{"compound": "KNaIrBr6", "space_group": "P312", "method": "hybrid DFT (HSE06)", "calculated minimum vertical gap between the valence and conduction bands [eV]": 0.89}
{"compound": "AgCaSb", "space_group": "P63mc, hexagonal", "method": "hybrid DFT (HSE06)", "calculated minimum vertical gap between the valence and conduction bands [eV]": 1.14, "bandgap calculated with spin–orbit coupling (SOC) [eV]": 0.35, "calculated direct band gap with SOC [eV]": 0.93}
{"compound": "AgMnF4·4H2O", "space_group": "P21/m, monoclinic", "method": "hybrid DFT (HSE06)", "calculated minimum vertical gap between the valence and conduction bands [eV]": 1.79}
{"compound": "Ba3MnSb2O9", "space_group": "C2/c", "method": "hybrid DFT (HSE06)", "calculated minimum vertical gap between the valence and conduction bands [eV]": 3.06, "bandgap calculated with spin–orbit coupling (SOC) [eV]": 3.07}
{"compound": "Bi4BaO6Cl2", "space_group": "I4/mmm, tetragonal", "method": "hybrid DFT (HSE06)", "calculated minimum vertical gap between the valence and conduction bands [eV]": 1.03, "bandgap calculated with spin–orbit coupling (SOC) [eV]": 0.31, "calculated direct band gap with SOC [eV]": 0.86}
{"compound": "HfCe2Sr3As6", "space_group": "C2/m, monoclinic", "method": "hybrid DFT (HSE06)", "calculated minimum vertical gap between the valence and conduction bands [eV]": 1.04, "bandgap calculated with spin–orbit coupling (SOC) [eV]": 0.64, "calculated direct band gap with SOC [eV]": 0.87}
{"compound": "CoSnF6·6H2O", "space_group": "P-1, triclinic", "method": "r2SCAN+U+rVV10", "calculated minimum vertical gap between the valence and conduction bands [eV]": 3.34, "bandgap calculated with spin–orbit coupling (SOC) [eV]": 3.25}
{"compound": "UAlSr2S6", "space_group": "P21/c, monoclinic", "method": "hybrid DFT (HSE06)", "calculated minimum vertical gap between the valence and conduction bands [eV]": 2.40}
{"compound": "BiNa6RbO6", "space_group": "R-3m, rhombohedral", "method": "hybrid DFT (HSE06)", "calculated minimum vertical gap between the valence and conduction bands [eV]": 2.68, "bandgap calculated with spin–orbit coupling (SOC) [eV]": 2.68, "calculated direct band gap with SOC [eV]": 2.71}
{"compound": "MnNa6Se4", "space_group": "P63mc, hexagonal", "method": "hybrid DFT (HSE06)", "calculated minimum vertical gap between the valence and conduction bands [eV]": 2.62}
{"compound": "Nb2Rb3AsSe11", "space_group": "Cc, monoclinic", "method": "hybrid DFT (HSE06)", "calculated minimum vertical gap between the valence and conduction bands [eV]": 2.02, "bandgap calculated with spin–orbit coupling (SOC) [eV]": 1.93}
{"compound": "GdPdSbO6", "space_group": "P312", "method": "hybrid DFT (HSE06)", "calculated minimum vertical gap between the valence and conduction bands [eV]": 3.58, "bandgap calculated with spin–orbit coupling (SOC) [eV]": 3.46}
{"compound": "PdCuBiTe3", "space_group": "P212121, orthorhombic", "method": "hybrid DFT (HSE06)", "calculated minimum vertical gap between the valence and conduction bands [eV]": 0.90, "bandgap calculated with spin–orbit coupling (SOC) [eV]": 0.38, "calculated direct band gap with SOC [eV]": 0.57}
{"compound": "C14H15ClO2S", "space_group": "P-1", "method": "hybrid DFT (HSE06)", "calculated minimum vertical gap between the valence and conduction bands [eV]": 4.40, "bandgap calculated with spin–orbit coupling (SOC) [eV]": 4.33}
{"compound": "barium aluminate (BaAl2O4)", "space_group": "P212121, orthorhombic", "lab value": "BaAl2O4 (P63): optical gap = 6.5 eV (roughly, at 10 K, by ultraviolet excitation spectroscopy, on a powder), band gap = 5.8 eV (approximate)", "method": "hybrid DFT (HSE06)", "calculated minimum vertical gap between the valence and conduction bands [eV]": 5.88, "bandgap calculated with spin–orbit coupling (SOC) [eV]": 5.74}
{"compound": "C14H28N2O6", "space_group": "P-1", "method": "hybrid DFT (HSE06)", "calculated minimum vertical gap between the valence and conduction bands [eV]": 6.84, "bandgap calculated with spin–orbit coupling (SOC) [eV]": 6.81}
{"compound": "SrTb2Se4", "space_group": "Pnma", "method": "hybrid DFT (HSE06)", "remark": "4f levels left out", "calculated minimum vertical gap between the valence and conduction bands [eV]": 2.12}
{"compound": "Cr2Li6O7", "space_group": "P-1, triclinic", "method": "hybrid DFT (HSE06)", "calculated minimum vertical gap between the valence and conduction bands [eV]": 2.78}
{"compound": "SnRbP2S7", "space_group": "C2, monoclinic", "method": "hybrid DFT (HSE06)", "calculated minimum vertical gap between the valence and conduction bands [eV]": 0.71, "bandgap calculated with spin–orbit coupling (SOC) [eV]": 0.50}
{"compound": "TiMgCu2S4", "space_group": "I-42m, tetragonal", "method": "hybrid DFT (HSE06)", "calculated minimum vertical gap between the valence and conduction bands [eV]": 1.95, "bandgap calculated with spin–orbit coupling (SOC) [eV]": 1.92}
{"compound": "WP2O7", "space_group": "Pa-3, cubic", "method": "hybrid DFT (HSE06)", "calculated minimum vertical gap between the valence and conduction bands [eV]": 1.63}
{"compound": "SbSe2", "space_group": "C2/m, monoclinic", "method": "GW (G0W0@r2SCAN)", "calculated minimum vertical gap between the valence and conduction bands [eV]": 1.44, "quasiparticle weight at the valence band maximum": 0.75, "renormalisation factor Z at the conduction-band minimum": 0.78, "bandgap calculated with spin–orbit coupling (SOC) [eV]": 1.29, "calculated direct band gap with SOC [eV]": 1.34}
{"compound": "Np2CrCl8", "space_group": "C2/m, monoclinic", "method": "hybrid DFT (HSE06)", "calculated minimum vertical gap between the valence and conduction bands [eV]": 2.80}
{"compound": "ZnK2Rb2P2", "space_group": "R-3m, rhombohedral", "method": "hybrid DFT (HSE06)", "calculated minimum vertical gap between the valence and conduction bands [eV]": 1.64, "bandgap calculated with spin–orbit coupling (SOC) [eV]": 1.52}
{"compound": "NiCa2AsO6", "space_group": "P21/m, monoclinic", "method": "hybrid DFT (HSE06)", "calculated minimum vertical gap between the valence and conduction bands [eV]": 1.21}
{"compound": "Ca2SbF", "space_group": "Cmce, orthorhombic", "method": "r2SCAN+rVV10", "calculated minimum vertical gap between the valence and conduction bands [eV]": 1.28, "bandgap calculated with spin–orbit coupling (SOC) [eV]": 1.18}
{"compound": "nickel bromide (NiBr2)", "space_group": "R-3m, rhombohedral", "lab value": "band gap = 3.5 eV (single crystal, 100 K, photoconductivity)", "method": "hybrid DFT (HSE06)", "calculated minimum vertical gap between the valence and conduction bands [eV]": 3.51}
{"compound": "TiLiKTe3", "space_group": "P21/m, monoclinic", "method": "hybrid DFT (HSE06)", "calculated minimum vertical gap between the valence and conduction bands [eV]": 0.55, "bandgap calculated with spin–orbit coupling (SOC) [eV]": 0.32, "calculated direct band gap with SOC [eV]": 0.36}
{"compound": "Y2SrTe4", "space_group": "Pnma, orthorhombic", "method": "r2SCAN+rVV10", "calculated minimum vertical gap between the valence and conduction bands [eV]": 1.13, "bandgap calculated with spin–orbit coupling (SOC) [eV]": 0.94}
{"compound": "TiRuO4", "space_group": "Cmmm", "method": "hybrid DFT (HSE06)", "calculated minimum vertical gap between the valence and conduction bands [eV]": 1.80}
{"compound": "Pu2CsCl5", "space_group": "Immm, orthorhombic", "method": "r2SCAN+rVV10", "calculated minimum vertical gap between the valence and conduction bands [eV]": 0.20, "bandgap calculated with spin–orbit coupling (SOC) [eV]": 0.00}
{"compound": "La2SrSe4", "space_group": "I-42d, tetragonal", "method": "hybrid DFT (HSE06)", "calculated minimum vertical gap between the valence and conduction bands [eV]": 2.64, "bandgap calculated with spin–orbit coupling (SOC) [eV]": 2.48, "calculated direct band gap with SOC [eV]": 2.48}